Computed values

TiNbCN [No. 11] was studied in optB88-vdW, where its electronic density of states near the Fermi level (within about 0.2 eV) equals 0.334 states/eV per atom.
Sn3SiGe4 [No. 8] (under uniaxial strain of -1.5% in the [001] direction) was studied in r²SCAN, where its electronic density of states near the Fermi level (within about 0.2 eV) equals 0.069 states/eV per atom, its energy relative to the unstrained structure equals 1.659 meV per atom and its uniaxial tensile stress (negative in compression) equals -1.296 GPa.
Within TM, RhZn2Al [No. 119] is found to have an electronic density of states near the Fermi level (within about 0.2 eV) of 0.331 states/eV per atom and an avg. Fermi velocity v_F of 5.897 10⁵ m/s.
Within HSE, InAl5 [No. 47] (in the AgAl5 lattice) is found to have an electronic density of states near the Fermi level (within about 0.2 eV) of 0.368 states/eV per atom.
Within DFT-LDA, HgInBiSe [No. 160] is found to have an electronic density of states near the Fermi level (within about 0.2 eV) of 0.114 states/eV per atom.
Within HSEsol+SOC, RhPd [No. 156] is found to have an electronic density of states near the Fermi level (within about 0.2 eV) of 0.983 states/eV per atom and an avg. Fermi velocity v_F of 3.911 10⁵ m/s.
Within HSE, CaCo2Si2 [No. 139] (-1.2% equibiaxial strain in (001)) is found to have an electronic density of states near the Fermi level (within about 0.2 eV) of 0.218 states/eV per atom, an energy relative to the unstrained structure of 3.877 meV per atom and a mean in-plane stress σ_∥ (positive = tensile) of -3.602 GPa.
TaNb2Mo3 [No. 123] (in the TaW2Mo3 lattice) was studied in TPSS, where its electronic density of states near the Fermi level (within about 0.2 eV) equals 0.570 states/eV per atom.
Within GGA-PBEsol, Mn2CoSn [No. 216] (+2% biaxial (111) strain at constant perpendicular cell length) (remark: doubtful) is found to have an electronic density of states near the Fermi level (within about 0.2 eV) of 1.144 states/eV per atom, an avg. Fermi velocity v_F of 1.094 10⁵ m/s, a spin polarization near E_F of 67.59 %, a maximum spin magnetic moment on a single atom of 3.100 μ_B, an energy relative to the unstrained structure of 11.88 meV per atom and a mean in-plane stress σ_∥ (positive = tensile) of 6.921 GPa.
Within GGA-PBEsol, Nb4Co [No. 87] (in the Nb4Rh lattice) is found to have an electronic density of states near the Fermi level (within about 0.2 eV) of 0.964 states/eV per atom.
La2Zn2Sn [Immm] was studied in GGA-PBEsol, where its electronic density of states near the Fermi level (within about 0.2 eV) equals 1.046 states/eV per atom, its polycrystalline shear modulus in the Voigt-Reuss-Hill approximation equals 24.80 GPa, its Young's modulus (Voigt–Reuss–Hill average) equals 65.61 GPa, its direction-averaged ω_p equals 3.821 eV, its direction-averaged ρλ equals 13.35 10⁻¹⁶ Ω m² and its Poisson's ratio (Hill) equals 0.323.
Within r²SCAN+D3(BJ)-ATM, SrCu2Al [No. 194] is found to have an electronic density of states near the Fermi level (within about 0.2 eV) of 0.434 states/eV per atom.
MgPt2In [No. 63] was studied in mBEEF, where its electronic density of states near the Fermi level (within about 0.2 eV) equals 0.248 states/eV per atom.
TiNbSe4 [No. 10] (+1% equibiaxial strain in (001)) was studied in r²SCAN+D3(BJ), where its electronic density of states near the Fermi level (within about 0.2 eV) equals 0.480 states/eV per atom, its energy relative to the unstrained structure equals 1.952 meV per atom and its mean in-plane stress σ_∥ (positive = tensile) equals 1.428 GPa.
Within GGA-PBEsol, Os4Al3Si [No. 123] (in the Fe4Al3Si lattice) is found to have an electronic density of states near the Fermi level (within about 0.2 eV) of 0.440 states/eV per atom.
Within GAM, NaNiO2 [P21/c] (+3% shear strain between [100] and [010]) is found to have an electronic density of states near the Fermi level (within about 0.2 eV) of 0.220 states/eV per atom, a spin polarization near E_F of 99.26 % and a maximum spin magnetic moment on a single atom of 0.703 μ_B. Experimentally, unstrained NaNiO2 (monoclinic Jahn-Teller distorted layered structure, C2/m) has an ordered moment of 1 μB (powder, for Ni, neutron diffraction).